Calculated properties

With GGA-PBE, we obtain for BiNiRhLi (F4̄3m, No. 216) a volume of 15.5 Å³/atom.

With GGA-PBEsol, we obtain for Au (R3̄m, No. 166) a volume of 17.0 Å³/atom. In the lab, Au (Fm-3m) shows a volume of 16.88 Å³/atom (293 K, diffraction).

With GGA-PBE, we obtain for ordered Hf₀.₅Zr₀.₅O₂ (P2₁/m, No. 11) a volume of 11.4 Å³/atom.

Calculations on NbTi₆Sc (P6̄m2, No. 187) with PET-OMAD-S (machine-learned potential) yield a volume of 17.5 Å³/atom.

Calculations on MnNi (R3̄m, No. 166) (-1.5% biaxial strain in the (0001) plane) with MEAM (force field) yield a volume of 11.5 Å³/atom. Experiment gives unstrained MnNi (P4/mmm) a volume of 11.89 Å³/atom (diffraction).

Calculations on ZnCa₃O₄ (Imm2, No. 44) with r²SCAN yield a volume of 15.2 Å³/atom.

Calculations on ordered Cd₀.₅Zn₀.₅Se₀.₂₅S₀.₂₅Te₀.₅ (P3m1, No. 156) with PET-OMat-S (machine-learned potential) yield a volume of 28.8 Å³/atom.

With GGA-PBEsol, we obtain for ordered PbZr₀.₅Ti₀.₅O₃ (P4mm, No. 99) a volume of 13.5 Å³/atom.

Calculations on TiSiO4 (F222) with rigid-ion Morse (force field) yield a volume of 16.3 Å³/atom.

With GGA-PBE, we obtain for stannite Cu2MnSnS4 (I-42m) a volume of 20.8 Å³/atom.

With rev-vdW-DF2, we obtain for ordered WS₀.₇₅SeTe₀.₂₅ (P3m1, No. 156) (at 1.5 GPa) a volume of 19.5 Å³/atom.

Calculations on α-Ge with GGA-PBEsol yield a volume of 23.0 Å³/atom. Experimentally, it has a volume of 22.63 Å³/atom (diffraction).